Simulation summary

We ran LAK on CuScS2 (No. 122) (cell parameters taken from CuInS2) and found that its calculated energy gap is 1.38 eV. As measured, unstrained CuScS2 (P3m1) has a band gap of 2.05 eV (powder, diffuse reflection spectroscopy).

We ran PBE0-1/3 on Sr2MgMoO6 (No. 2) and found that its calculated energy gap is 5.05 eV. In experiments on it, the optical gap is 2.7 eV (at room temperature, from the onset of optical absorption).